First-principles data

Calculations on the 2H-molybdenum sulfoselenide(10-13) surface with r2SCAN+rVV10 (remark: may be polar) yield a surface energy γ of 1.20 J/m2.
With DFT (r2SCAN), we obtain for HfZr2Ni intermetallic (space group Cmcm) a formation energy from the elements of -0.23 eV atom⁻¹.
Calculations on lead copper sulfide (Pb15CuS48) (space group Cm) with hybrid DFT (HSE06) yield a computed E_g^dir of 1.06 eV.
Calculations on Tb2Cd7 (space group P-3m1) with DFT (r2SCAN) yield a bulk modulus B of 63 GPa.
Calculations on the (121) surface of CaPd5As2 (space group Immm) with DFT (r2SCAN) yield a surface energy γ of 0.99 J/m2.
Calculations on Y2Co3Ga9 intermetallic (space group Cmcm) (face: (0 0 1), rich: Ga) with DFT (r2SCAN) yield a γ_(001) (most stable termination, Ga-rich limit) of 1.04 J/m2.
With hybrid DFT (HSE06), we obtain for a neutral Se monovacancy in wurtzite magnesium selenide (space group P6_3mc) (Se-rich limit) a defect formation enthalpy ΔH_f of 4.37 eV.
With DFT (r2SCAN), we obtain for La2SeF4 (space group R-3m) a bulk modulus B of 99 GPa.
Calculations on GdNi intermetallic (space group Cmcm) with DFT (r2SCAN) yield a cell volume per atom of 20.4 Å³ per atom. In the lab, GdNi (Cmcm) shows a volume of 20.62 Å³/atom (diffraction).
Calculations on lanthanum magnesium ruthenium oxide (La2MgRuO6) (space group R-3) with DFT (r2SCAN) yield a largest atomic magnetic moment of 1.15 Bohr magnetons, a saturation magnetization of 0.19 T and an energy of the lowest non-ferromagnetic order relative to the ferromagnetic state of 6 meV per magnetic atom.
With DFT (r2SCAN), we obtain for zinc aluminum sulfide (Zn3Al2S6) (space group R3) a formation energy from the elements of -1.10 eV atom⁻¹.
With r2SCANh, we obtain for copper platinum sulfide (CuPt2S4) (space group P2/m) a cell volume per atom of 17.9 Å³ per atom.